First-principles data

crystal & space group & system & functional & remark & result & lab value \\
\hline
cubic Ba3MgO & Pm-3m & -1% biaxial strain in the (001) plane & SevenNet-0 (machine-learned potential) & - & atomic volume 36 Å3/atom & - \\
orthorhombic Al4As3Sb & Pmm2 & -0.5% biaxial strain in the (001) plane & HSE06 hybrid DFT & - & calculated bandgap 1.4 eV & - \\
cubic TaVMoIr & F-43m & - & PET-OMat-S (machine-learned potential) & - & atomic volume 15 Å3/atom & - \\
Sc4Al3N7 & R3m & - & r2SCAN meta-GGA & - & formation energy from the elements -1.8 eV/atom & - \\
L12 zirconium trialuminide & Pm-3m & - & HISS+SOC & - & calculated bandgap 0.0 eV & ZrAl3 (tetragonal, I4/mmm): band gap 0 eV (a metal, no gap) \\
orthorhombic Ti4Mo3Rh & Pmmm & - & r²SCAN+rVV10 & - & formation energy from the elements -0.3 eV/atom & - \\
IrTiCu6 & P4/mmm & - & PET-MAD-S 1.6 (machine-learned potential) & without LO-TO splitting & highest Γ-point phonon frequency 255 1/cm & - \\
Mg2C3 & Pnnm & -1.2% biaxial strain in the (001) plane & r²SCAN+rVV10 & - & calculated direct band gap 3.135 eV & - \\
orthorhombic yttrium indium oxide & - & at 3 GPa & DFT (PBEsol) & without LO-TO splitting & highest Γ-point phonon frequency 626 1/cm & YInO3 (P63cm) at ambient pressure: highest zone-centre phonon 611 cm⁻¹ (powder, 295 K, Raman) \\
hexagonal LuAuSi & P6_3/mmc & - & TM & - & atomic volume 19 Å3/atom & LuAuSi (P-6m2): volume 18.79 Å³/atom (diffraction) \\
tetragonal Ga2Te5 (digallium pentatelluride) & I4/m & -2.4% biaxial strain in the (001) plane & WC & - & atomic volume 29 Å3/atom & - \\
rhombohedral MoNi3 & R-3m & - & EAM (force field) & - & wavenumber of the lowest-lying optical phonon at the Brillouin zone centre (negative if imaginary) 50.07 1/cm & - \\